Simulation summary

[r²SCAN] PtAs2 in Pa-3: volume per atom = 18.1 A^3/atom [observed: volume 17.70 Å³/atom (diffraction)]
[r²SCAN] Al8Sb2Te9 in P21: volume per atom = 31.8 A^3/atom
[r2SCAN+rVV10] CuCd2GaTe4 in I-42m: volume per atom = 30.6 A^3/atom
[r²SCAN] Ba2Cd3O5 in Immm: volume per atom = 16.4 A^3/atom
[r²SCAN] Cd2Ti4N3 in P-3m1: volume per atom = 12.7 A^3/atom
[r²SCAN] Ca3(AsO4)2 in C2/c: volume per atom = 12.5 A^3/atom
[r²SCAN] Sr8O7 in Fm-3m: volume per atom = 18.9 A^3/atom
[r²SCAN] LiZn7Ti8N16 in P1: volume per atom = 12.0 A^3/atom
[r²SCAN] Ba3AlO5 in I4/mcm: volume per atom = 16.9 A^3/atom
[r2SCAN+D4] Sc4Hf4Ge7Se21 in P3: volume per atom = 24.8 A^3/atom
[r2SCAN+rVV10] In9Se8 in R-3m: volume per atom = 31.4 A^3/atom
[r2SCAN+rVV10] V2O5·3H2O in P1: volume per atom = 10.2 A^3/atom
[r2SCAN+U] Ba8Cu4(BO4)(AsO4)6(ClO4) in Pm: volume per atom = 17.0 A^3/atom
[r²SCAN] Hf2N2Te in P63/mmc: volume per atom = 16.3 A^3/atom
[r2SCAN+rVV10] CdZn3O4 in Cm: volume per atom = 12.7 A^3/atom
[r²SCAN] Ni5GeB2 in I4/mcm: volume per atom = 9.7 A^3/atom
[r²SCAN] BaHfTe3 in Cmcm: volume per atom = 33.9 A^3/atom
[r²SCAN] FeSi-type OsSi in P213, non-spin-polarized: volume per atom = 13.5 A^3/atom [observed: OsSi (P213): volume 13.22 Å³/atom (diffraction)]
[r²SCAN] Zr2Ta4C5 in C2/m: volume per atom = 12.6 A^3/atom
[r2SCANh] CaSn2Ge(SO4)6 in R3: volume per atom = 15.1 A^3/atom
[r²SCAN] TbNiSn in Pnma: volume per atom = 20.3 A^3/atom
[r²SCAN] Ti2TaCN2 in I4/mmm: volume per atom = 10.1 A^3/atom
[r2SCAN+rVV10] RaCl2 in Fm-3m, no spin: volume per atom = 34.9 A^3/atom
[r²SCAN] Cu3NbO6 in Ia-3: volume per atom = 10.8 A^3/atom
[r²SCAN] Ga4GeAs3 in P-43m: volume per atom = 22.9 A^3/atom
[HSE] ZnMoSi2N4Cl2 in Pc: volume per atom = 17.1 A^3/atom
[HSE] ZnNiB2O5 in P-1: volume per atom = 9.5 A^3/atom
[r2SCAN+rVV10] SiI2 in P63/m: volume per atom = 52.0 A^3/atom
[r2SCAN+rVV10] Ca3LaGdTh3Br24 in Pm: volume per atom = 29.5 A^3/atom
[r²SCAN] Ca3N2 in C2/m: volume per atom = 18.4 A^3/atom
[r²SCAN] Ti2BiO in Immm: volume per atom = 18.4 A^3/atom
[r²SCAN] Ba9Sc2Hf6O23F2 in I4/mmm: volume per atom = 15.2 A^3/atom